First-principles data

crystal & space group & case & method & calculated band gap [eV] & lab value \\
\hline
vacancy-ordered double perovskite caesium hexachloroplumbate(IV) & Fm$\bar{3}$m, no. 225 & - & HSE06@PBE & 2.55 & - \\
CuBiRb$_{2}$Cl$_{6}$ & Fm$\bar{3}$m, no. 225 & - & DFT (LDA) & 0.85 & - \\
SnGeSi$_{2}$O$_{8}$ & Pmmm, no. 47 & - & TASK & 3.77 & - \\
ZnCdMg$_{2}$O$_{4}$ & P4mm, no. 99 & - & RPBE & 0.75 & - \\
Al$_{8}$Cu$_{2}$Ni$_{5}$Co & Cmmm, no. 65 & - & DFT-PBEsol & 0.00 & - \\
potassium hexabromotellurate(IV) & Fm$\bar{3}$m, no. 225 & at 2 GPa & DFT-PBE & 1.70 & K2TeBr6 (P21/c) at ambient pressure: optical gap = 2.17 eV (optical) \\
HfSnGeSiO8 & P2 & - & DFT-HSE06 & 4.18 & - \\
NbZrPb$_{2}$O$_{6}$ & P4/mmm, no. 123 & -1.5% uniaxial strain along [001] & DFT-PBE & 0.00 & - \\
BiPtRhLi & F$\bar{4}$3m, no. 216 & - & RPBE & 0.00 & - \\
NbTaO$_{5}$ & Pm, no. 6 & +3% uniaxial strain along [001] & DFT-r2SCAN & 2.37 & - \\
IrTaO$_{4}$ & Pmn2$_{1}$, no. 31 & - & HSEsol & 0.00 & - \\
Ni8GeSi7 & Cm & -1.5% biaxial strain in the (001) plane, other dimensions held & DFT-PBEsol & 0.00 & - \\
AlB$_{5}$P$_{6}$ & Amm2, no. 38 & - & r2SCAN+D3(BJ) & 0.67 & - \\
Li$_{3}$PSeS$_{3}$ & Ama2, no. 40 & - & DFT-HSE06 & 3.52 & - \\
Cd$_{5}$PbS$_{2}$Se$_{4}$ & Cm, no. 8 & +0.75% uniaxial strain along [010] & DFT-PBEsol & 0.68 & - \\
Ge$_{2}$HfN$_{4}$ & Pm, no. 6 & - & HSE06@PBE & 2.92 & - \\
BST 50/50 & Fm$\bar{3}$m, no. 225 & -3% uniaxial strain along [111] & DFT-PBE & 1.69 & Ba0.5Sr0.5TiO3 (alloy, Pm-3m): optical gap = 3.96 eV (film) \\
ordered Sn$_{0.5}$Si$_{0.5}$O$_{2}$ & Cmmm, no. 65 & +0.8% uniaxial strain along [100] & GW (G₀W₀@PBE) & 4.05 & - \\
SnSb$_{2}$Te$_{4}$ & I$\bar{4}$m2, no. 119 & - & revTPSS & 0.00 & - \\
Ga$_{2}$Tl$_{2}$SeTe$_{3}$ & Fmm2, no. 42 & - & DFT-r2SCAN & 0.50 & - \\
Lu3Sb5O12 & I-43m & on the lattice of Eu3Sb5O12 & r2SCAN0 & 5.20 & - \\
ordered W$_{0.5}$Mo$_{0.5}$S$_{2}$ & - & sheet & LDA+SOC & 1.63 & - \\
CdI2-type platinum(IV) oxide & - & +1.2% biaxial strain in the (0001) plane & PBE0@PBE & 3.40 & PtO2 (P-3m1): band gap = 1.8 eV (nanostructure, quoted from Jin et al.) \\
AlB3N4 & P-43m & - & HSE06@PBE & 4.99 & - \\